Formula & Symmetry & Functional & Volume per atom [Å^3/atom] & experimental value \\
\hline
thiocarbamide (CH$_{4}$N$_{2}$S) & Pmc2$_{1}$ & r2SCAN+rVV10 & 10.5 & - \\
CaNiAl4 & Cmcm & r2SCAN meta-GGA & 17.4 & - \\
Ni$_{15}$AlGe$_{4}$ & P4/mmm & r2SCAN meta-GGA & 11.0 & - \\
Yb$_{2}$CuPo$_{2}$O$_{6}$(SO$_{4}$)$_{2}$ & P$\bar{1}$ & r2SCAN+U & 14.2 & - \\
InCrI$_{6}$ & C2 & r2SCAN+U+rVV10 & 37.0 & - \\
NaAgZrS$_{3}$ & P2$_{1}$/m & r2SCAN meta-GGA & 22.0 & - \\
Sr$_{2}$NiPt$_{3}$Al$_{4}$ & P$\bar{4}$m2 & r2SCAN meta-GGA & 19.3 & - \\
Pr3RuI3 & P21/m & r2SCAN+rVV10 & 35.2 & - \\
RbNaAu$_{2}$Se$_{2}$ & Amm2 & r2SCAN+rVV10 & 28.6 & - \\
MgZn6Ga6 & P6/mmm & r2SCAN meta-GGA & 16.6 & - \\
CsCd$_{4}$Sb$_{3}$ & P4/mmm & r2SCAN+rVV10 & 31.7 & - \\
C$_{14}$H$_{14}$CdN$_{2}$O$_{5}$ & P$\bar{1}$ & r2SCAN+rVV10 & 9.4 & - \\
NaPtCd$_{2}$ & Fm$\bar{3}$m & r2SCAN meta-GGA & 18.6 & - \\
Fe4MgNiO8 & #160 & r2SCAN+U & 10.6 & - \\
C$_{6}$H$_{10}$ClNO & C2/c & r2SCAN+rVV10 & 9.1 & volume 9.79 Å³/atom (293 K, diffraction) \\
Sr$_{2}$CdRuO$_{6}$ & C2/m & r2SCAN meta-GGA & 13.4 & - \\